copper(II) sulfide in P42/mmc by PBE+D4 -> density of states within about 0.2 eV of the Fermi level 0.389 states/eV per atom, mean Fermi velocity 6.209 10⁵ m/s
Cd2SSe in P3m1, +0.5% biaxial strain in the (0001) plane by PBE+D4 -> volume 27 Å³/atom
ScInAl2N4 in P3m1, -1.5% biaxial strain in the (11-20) plane by GGA-PBE -> hole mass (harmonic mean over directions) 0.745 m_e, energy relative to the unstrained cell 5.040 meV/atom, mean in-plane stress, positive in tension -4.093 GPa
PbSi5C3Ge3 in P3m1, +1.5% uniaxial strain along [1-100] by GFN1-xTB (tight binding) -> calculated band gap 0.0 eV
Mg2SnGeO6 in R3 by MACE-MPA-0 (machine-learned potential) -> bulk modulus 150 GPa
gallium aluminum antimonide (GaAlSb2) in P3m1 by GGA-PBE -> volume 30 Å³/atom
intermetallic Fe2Rh3In in P-3m1, +0.5% biaxial strain in the (11-20) plane by GGA-PBEsol -> volume 14 Å³/atom
Ni2Cu3Al3 in C2/m, -1.5% biaxial strain in the (010) plane by EAM (force field) -> volume 13 Å³/atom
intermetallic TaW6 in Fmmm, -1% biaxial strain in the (010) plane by GGA-PBE -> lattice constant a 3.164 Å, lattice constant b 4.570 Å, lattice constant c 31.32 Å, density 18.84 g/cm³, mean distance to the nearest neighbour 2.727 Å, shortest distance from Ta to its first shell of neighbours 2.779 Å
Ta5VN6 in P-6 by GGA-PBEsol -> calculated band gap 0.0 eV
W4S3Se5 in Cm, +0.75% biaxial strain in the (100) plane by GFN1-xTB (tight binding) (remark: doubtful) -> electron effective mass 0.67 m_e
Ca2SbVO6 in P21/c by LAK -> magnetic moment 0.2 μB/atom
intermetallic NiPt6Ga in P4/mmm by GGA-PBE (remark: doubtful: it includes the strain energy of another functional's geometry) -> formation energy -0.2 eV/atom
Mn2RhGa in P4/mmm by PET-OMat-S (machine-learned potential) -> volume 14 Å³/atom
rock-salt AgCl in Fm-3m, +3% biaxial strain in the (110) plane by PET-OMAD-S (machine-learned potential) -> volume 20 Å³/atom [experimental value: unstrained AgCl (Fm-3m): volume 21.33 Å³/atom (diffraction)]
Bi4S3Te3, ultrathin sheet, +2% uniaxial strain in its plane, at right angles to a shortest lattice vector by GGA-PBEsol -> lattice constant a 4.138 Å, lattice constant b 7.325 Å, mean distance to the nearest neighbour 2.900 Å, height between the outermost atoms 7.195 Å, shortest distance from S to its first shell of neighbours 2.738 Å, longest distance from S to its first shell of neighbours 3.201 Å